Simulation summary

As measured, LaBi (NaCl type, Fm-3m) at ambient pressure has a band gap of 0 eV (a metal, no gap). DFT (PBEsol) gives LaBi (P4/mmm) (at 1.5 GPa) a theoretical band gap of 0.0 eV.
vdW-DF-C09 predicts that OsS<sub>2</sub>I<sub>12</sub> (C2/m, No. 12) has a theoretical band gap of 0.0 eV.
r2SCAN meta-GGA predicts that Cr<sub>6</sub>SnSi (R-3, No. 148) has a theoretical band gap of 0.0 eV.
HSE06 hybrid DFT predicts that RhSbS (Pmn2<sub>1</sub>, No. 31) has a theoretical band gap of 0.6 eV.
HSE06 hybrid DFT predicts that Ti<sub>3</sub>Pb (Cmcm, No. 63) has a theoretical band gap of 0.0 eV.
vdW-DF2 gives Ba<sub>2</sub>N<sub>6</sub>IBr (Pm, No. 6) a theoretical band gap of 3.4 eV.
r²SCAN+rVV10 gives W2VSnTe8 (P3m1) a theoretical band gap of 0.0 eV.
HSE06 hybrid DFT gives Ca<sub>2</sub>Ta<sub>3</sub>O<sub>8</sub> (C2/m, No. 12) a theoretical band gap of 0.0 eV.
Experimentally, unstrained KTaO3 (Pm-3m) has a band gap of 3.5 eV (powder, diffuse reflectance). HSE06 hybrid DFT predicts that perovskite KTaO<sub>3</sub> (applied [110]–[001] shear of +1.5%) has a theoretical band gap of 3.5 eV.
HSE12s predicts that Sr<sub>3</sub>Tl (P4/mmm, No. 123) (in the Sr<sub>3</sub>Al lattice) has a theoretical band gap of 0.0 eV.
HISS predicts that Cd4ZnSTe4 (R3m) has a theoretical band gap of 1.5 eV.
AM05 gives Pt<sub>2</sub>Si<sub>3</sub> (P6<sub>3</sub>/mmc, No. 194) a theoretical band gap of 0.0 eV.
r²SCAN+rVV10 gives Sr<sub>2</sub>ZrHfO<sub>6</sub> (P2<sub>1</sub>/c, No. 14) a theoretical band gap of 4.5 eV.
r2SCAN meta-GGA gives Pd8Mn (I4/mmm) (spins ferromagnetic) a theoretical band gap of 0.0 eV.
r2SCAN meta-GGA gives ScMnAsO (P4/nmm, No. 129) (up-up-down-down spin configuration) a theoretical band gap of 0.0 eV.
r2SCAN meta-GGA gives Ba<sub>2</sub>CaRuO<sub>6</sub> (I4/m, No. 87) (remark: not the ground state) a theoretical band gap of 0.0 eV.